CrSi [P2_13, No. 198] / DFT-PBE / volume: 12.1 Å³ per atom [experiment: volume = 12.33 Å³/atom (diffraction)]
FePS3 [C2/m] / optB86b-vdW (remark: without LO-TO splitting) / highest zone-center phonon frequency: 512 cm⁻¹ [experiment: highest zone-centre phonon = 580 cm⁻¹ (at room temperature, by Raman scattering, on a single crystal)]
chalcopyrite CuGaS2, on the r2SCAN structure / an optimally tuned hybrid with spin-orbit coupling / calculated band gap: 2.34 eV [experiment: band gap = 2.43 eV (chalcopyrite, 300 K)]
CaWO4 [I41/a] / revPBE / formation energy: -2.52 eV per atom [experiment: formation enthalpy = -1641 kJ/mol (tetragonal)]
L21 Rh2CuSn / DFT-r2SCAN / formation energy: -0.36 eV per atom
rhombohedral Sm / optB88-vdW (remark: 4f moments left out) / net magnetic moment: 0.00 μB per atom
LiMgVO4 [Cmcm, No. 63] / RPBE / lattice constant a: 5.765 Å / lattice constant b: 8.765 Å / lattice constant c: 6.371 Å [experiment: a = 5.628, b = 8.612, c = 6.238 Å (293 K, diffraction, on the paper's own axes)]
NdScO3 [Pnma] / MS2 / formation energy: -3.60 eV per atom
KB3O5 [P2_1/c, No. 14] / HSE06+D3 / calculated least direct gap: 7.08 eV
Ir2S3 [Pbcn, No. 60] / vdW-DF-cx / volume: 15.6 Å³ per atom
α-BeH2 [Ibam, No. 72], on the r2SCAN structure / diffusion Monte Carlo / cohesive energy: 2.80 eV per atom
ErSi [Cmcm, No. 63] / DFT-PBE / volume: 21.0 Å³ per atom [experiment: volume = 20.52 Å³/atom (diffraction)]